Computed values

Crystal & Symmetry & Case & Method & Remark & Result & observed \\
\hline
aluminum indium gallium arsenide AlIn2GaAs4 & P-42m & - & rSCAN & - & calculated energy gap 0.71 eV & - \\
In3PAsSb & P3m1 & - & DFT-PBE & doubtful: the k-mesh, or the interpolation on it, may be too coarse & G_VRH 18.83 GPa; Young's modulus E in the Hill approximation 49.70 GPa; elastic constant C11 71.25 GPa; elastic constant C12 40.01 GPa; Poisson's ratio (Hill) 0.319; empirically predicted hardness H_V 2.844 GPa & - \\
WReS2Se2 & P-6m2 & - & rev-vdW-DF2 & - & electronic density of states near the Fermi level (within about 0.2 eV) 0.386 states/eV per atom & - \\
Ag3Co3Sn2 intermetallic & P4mm & - & revPBE & - & electronic density of states near the Fermi level (within about 0.2 eV) 1.115 states/eV per atom; spin polarisation in the vicinity of the Fermi level -66.75 %; largest single-site spin moment (m_max) 1.668 μ_B & - \\
HfZrGeSiO8 & I-4 & - & DFT-PBEsol & - & G_VRH 98.20 GPa; Young's modulus E in the Hill approximation 258.8 GPa; elastic constant C11 422.6 GPa; elastic constant C12 191.4 GPa; elastic constant C13 147.0 GPa & - \\
cadmium zinc sulfide CdZnS2 & P-4m2 & on the lattice of CdZnSe2 & PBE0 & - & calculated energy gap 2.61 eV & - \\
lonsdaleite-type tin & - & - & GFN1-xTB (tight binding) & without LO-TO splitting & highest Γ-point phonon frequency 224 cm-1 & Sn (β-Sn, I41/amd): highest zone-centre phonon 132.5 cm⁻¹ (Γ5 mode, neutron scattering) \\
TaNb3Bi4 intermetallic & Pmm2 & at 6 GPa & DFT-PBE & - & unit-cell edge length a 3.795 Å; cell length b 3.807 Å; lattice constant c 12.22 Å; ρ 12.18 g/cm³; mean nearest-neighbour distance 2.843 Å; shortest bond length from Ta to its first coordination sphere 2.845 Å & - \\
iron platinum boride FePt3B2 & Fmm2 & - & SevenNet-l3i5 (machine-learned potential) & doubtful: it relaxed to a cell whose proportions differ from the given one's by over 8% & cell volume per atom 11.9 Å³ per atom & - \\
tungsten vanadium sulfide W3VS8 & Pmm2 & - & DFT-PBEsol & doubtful: it includes the strain energy of another functional's geometry & E_f -0.98 eV/atom & - \\
CoCu3Al5 intermetallic & P2/m & - & EAM (force field) & - & cell volume per atom 16.7 Å³ per atom & - \\
Y5Pb3 intermetallic & P6_3/mcm & +3% biaxial strain in the (10-10) plane, other dimensions held & DFT-r2SCAN & - & electronic density of states near the Fermi level (within about 0.4 eV) 0.598 states/eV per atom; E_strain 22.22 meV atom⁻¹; average of the two in-plane principal stresses (tension taken as positive) 3.806 GPa & - \\
33R-silicon carbide & - & -0.8% uniaxial strain along [0001] & DFT-r2SCAN & - & conduction-band effective mass 0.47 mₑ & unstrained SiC (α, wurtzite, P63mc): electron mass 0.6 m_e \\
wurtzite ZnSe & P63mc & +2% biaxial strain in the (0001) plane, other dimensions held & HSE06@PBE & - & calculated smallest direct gap 2.000 eV & unstrained ZnSe (wurtzite, P63mc): band gap 2.8 eV (300 K, direct) \\
rock-salt InN & Fm-3m & - & DFT-PBE & - & bulk elastic modulus 160 GPa & bulk modulus 170 GPa \\
Ta3Mo intermetallic & P4/mmm & - & DFT (LDA) & - & cell volume per atom 16.7 Å³ per atom & - \\